Computed values

RuLu₂O₅ (C2/c, #15) by DFT (r2SCAN) -> calculated band gap E_g 0.97 eV
CrDyO₃ (R3c, #161) by r2SCAN+U (remark: 4f levels left out) -> calculated band gap E_g 3.13 eV; vs experimental value: CrDyO3 (Pnma): band gap = 3.28 eV (powder, UV-Vis diffuse reflectance)
GaInMn₃As₄ (P2₁/m, #11) by r2SCAN+rVV10 -> calculated band gap E_g 0.00 eV
BeTe (F-43m) by hybrid DFT (HSE06) -> calculated band gap E_g 2.70 eV; vs experimental value: band gap = 2.8 eV (zinc blende, 300 K, indirect, optical reflection)
CrAlSc₃N₅ (P3m1, #156) by DFT (r2SCAN) -> calculated band gap E_g 0.08 eV
Mg2O(CN2) (P4/mmm) by r2SCAN+rVV10 -> calculated band gap E_g 3.77 eV
Sb2B4O8(C2O4) (P21/c) by r2SCAN+rVV10 -> calculated band gap E_g 3.38 eV
Ag₂LaBa₂ (Pmma, #51) by DFT (r2SCAN) -> calculated band gap E_g 0.00 eV
InMgSi (Cmcm, #63) by DFT (r2SCAN) -> calculated band gap E_g 0.00 eV
rock-salt CsF (Fm-3m) by hybrid DFT (HSE06) -> calculated band gap E_g 7.26 eV; vs experimental value: band gap = 9.9 eV (rocksalt)
Cu₂NdO₄ (C2/c, #15) by hybrid DFT (HSE06) (remark: 4f levels left out) -> calculated band gap E_g 1.83 eV
Pb₂Os₅Na₃ (P-1, #2), treated as non-magnetic by DFT (r2SCAN) -> calculated band gap E_g 0.00 eV